Calculated properties

Q: What does BEEF-vdW give for Mg substituting for Sb in LiCu2SbSe4 (space group I-42m) (1 in 4) (remark: doubtful: it includes the strain energy of another functional's geometry)?
A: The substitution energy is -0.88 eV.

Task: estimate the r2SCAN result for Nb₁₇FeS₁₈ (space group R3m).
Answer: lattice constant a 9.871 Å and lattice constant c 19.93 Å

Q: What does HSE06 give for a (111)-oriented Mn₂Rh₆B surface (space group Fm-3m) (slab thickness = 17.9 Å)?
A: The net magnetic moment is 1.13 μB per atom.

Task: estimate the PBEsol result for the (100) surface of YCo2Ge2 (space group P4/nmm) (8.0 Å film).
Answer: density of states within about 0.2 eV of the Fermi level 0.725 states/eV per atom

Task: estimate the r2SCAN result for the neutral Ti_Ni defect in TiNi₂Cu (space group P4/mmm) (32-atom host supercell, chemical potentials taken from the elemental phases).
Answer: formation energy 1.25 eV

Task: estimate the HSE06 result for Cs substituting for Ba in Ba2IrO4 (space group I4/mmm) (25% Cs).
Answer: density of states within about 0.4 eV of the Fermi level 0.269 states/eV per atom

Q: What does HSEsol give for the (10-10) surface of Zr3Mn3Ge2Si (space group P-62m) (17.0 Å film) (remark: doubtful: it includes the strain energy of another functional's geometry)?
A: The surface energy is 2.46 J/m².

Task: estimate the HISS result for the Sb_Sn defect in Cu₁₀Sn₃ (space group P6₃/m) (1 out of 6).
Answer: density of states within about 0.4 eV of the Fermi level 0.158 states/eV per atom

Task: estimate the PBEsol result for SrMg₆Al₂ (space group P4/mmm).
Answer: density of states within about 0.4 eV of the Fermi level 0.454 states/eV per atom

Task: estimate the MS2 result for the In_Mg defect in LiMgPdSn (space group F-43m) (25% In-doped).
Answer: density of states within about 0.4 eV of the Fermi level 0.239 states/eV per atom

Task: estimate the PBEsol result for the neutral V_Na defect in NaAlSe₂ (space group C2/m) (48-atom supercell).
Answer: calculated widest gap near the Fermi level 2.614 eV and calculated gap between filled and empty levels 0.000 eV

Task: estimate the PBEsol result for MgLaNO (space group Pmc2₁).
Answer: mean electron effective mass 0.35 electron masses

Q: What does r2SCAN give for In₂S (space group P2₁/m)?
A: The elastic Debye temperature is 225.1 K.

Q: What does PBEsol give for YTaIr₂Sb₂ (space group Pmn2₁)?
A: The hole mass (harmonic mean over directions) is 0.721 m_e, the shear modulus (Hill average) is 66.84 GPa, the Young's modulus (Hill average) is 174.3 GPa, the Poisson's ratio (Hill average) is 0.304 and the longitudinal speed of sound in a polycrystal is 4.483 km/s.

Task: estimate the MACE-MPA-0 (machine-learned potential) result for the Rh_Ru defect in K2NiF4-type Sr₂RuO₄ (1 out of 5).
Answer: substitution energy 0.65 eV

Task: estimate the BEEF-vdW result for a (101)-oriented UCuSb₂ surface (space group P4/nmm) (slab thickness = 3.9 Å).
Answer: net magnetic moment 0.71 μB per atom

Task: estimate the MACE-MPA-0 (machine-learned potential) result for a (11-20)-oriented PbRuTeO₆ surface (space group P312) (slab thickness = 5.3 Å).
Answer: surface energy 0.38 J/m²

Task: estimate the SevenNet-0 (machine-learned potential) result for La₃NbO₇ (space group Cmcm).
Answer: volume 15.3 Å³ per atom
When La3NbO7 (Cmcm) is measured, the volume is 15.01 Å³/atom (diffraction).

Q: What does r2SCAN give for Hg2SeS (space group Cm)?
A: The volume is 27.8 Å³ per atom.

Task: estimate the MACE-MPA-0 (machine-learned potential) result for the neutral Al_Cu defect (next to 4 Al and 8 Pt) in RuPt₄Cu₂Al (space group P4/mmm) (32-atom host supercell, chemical potentials taken from the elemental phases).
Answer: formation energy -1.81 eV

Q: What does LDA give for Zn17AgSe18 (space group R3m) (remark: doubtful)?
A: The largest spin moment on one atom is 0.000 μB.

Q: What does PBEsol give for Hf₄Bi₂AsP (space group P-3m1)?
A: The density of states within about 0.4 eV of the Fermi level is 0.286 states/eV per atom.

Task: estimate the LDA result for a (0001)-oriented Ru₂Co surface (space group P-3m1) (slab thickness = 18.9 Å) (remark: doubtful).
Answer: work function 5.57 eV

Task: estimate the r2SCAN result for the Ca_Sr defect (3-fold site) in Sr₅Pt₂Sn (space group I4/mcm) (5% Ca-doped).
Answer: density of states within about 0.4 eV of the Fermi level 0.542 states/eV per atom

Q: What does HSE06 give for MoPt₂Si₃ (space group Pmc2₁)?
A: The density of states within about 0.4 eV of the Fermi level is 0.161 states/eV per atom.

Task: estimate the HSE06 result for a two-dimensional structure of Ag₂TcBr₆ (space group R-3) (2 layers thick) (remark: doubtful: the cells may be in different spin or electronic states, so their differences needn't come from the stated change).
Answer: work function 6.38 eV

Task: estimate the PET-OMat-S (machine-learned potential) result for Ta₄VMn₅ (space group P4/mmm).
Answer: volume 13.9 Å³ per atom

Q: What does r2SCAN give for a (010)-oriented Sr₃Cd₂P₄ surface (space group C2/m) (slab thickness = 4.3 Å)?
A: The electron affinity is 2.48 eV.

Q: What does TM give for the P_Te defect in Pd₂BiTe₃ (space group P-3m1) (1 out of 18)?
A: The density of states within about 0.4 eV of the Fermi level is 0.488 states/eV per atom.

Q: What does HSE06 give for a (110)-oriented CdSn₃Te₄ surface (space group P4/mmm) (slab thickness = 9.3 Å) (remark: doubtful)?
A: The calculated smallest direct gap is 0.871 eV.
Experimentally, CdSn3Te4 (rock salt, Fm-3m) has an optical gap of 0.8 eV (film, 298 K, direct, approximate, optical transmission).

Q: What does HSE06 give for the Cd_Al defect (site 1 of 3) in Ca₂Pt₃CuAl₄ (space group C222) (1 out of 12)?
A: The substitution energy is 1.16 eV.

Task: estimate the PBEsol result for a (110)-oriented NiAu₂Zn₃ surface (space group P4/mmm) (slab thickness = 8.5 Å).
Answer: calculated band gap 0.00 eV